Compound & Symmetry & System & Theory & Atomic volume [Å³ per atom] & expt. \\
\hline
Cu2AlGaSe2Te2 & C2 & - & DFT (LDA) & 24 & - \\
Ag6As2O6SeS & R3 & - & DFT-HSE06 & 19 & - \\
ordered Sc0.5In0.5N & P-4m2 & - & rSCAN & 15 & - \\
Rb2H2Se & C2/c & - & SevenNet-l3i5+D3(BJ) (machine-learned potential) & 25 & - \\
MoP & P-6m2 & - & DFT (LDA) & 14 & volume = 14.35 Å³/atom (diffraction) \\
Cd3HgSn4S4 & Cm & +2% uniaxial strain along [001] & DFT-HSE06 & 26 & - \\
AgAlSe2 & P3m1 & +0.75% uniaxial strain along [1-100] & PBEsol+D3(BJ) & 20 & unstrained AgAlSe2 (I-42d): volume = 23.83 Å³/atom (diffraction) \\
CuS & P42/mmc & - & MS1 & 18 & CuS (P63/mmc): volume = 16.82 Å³/atom (55 K, diffraction) \\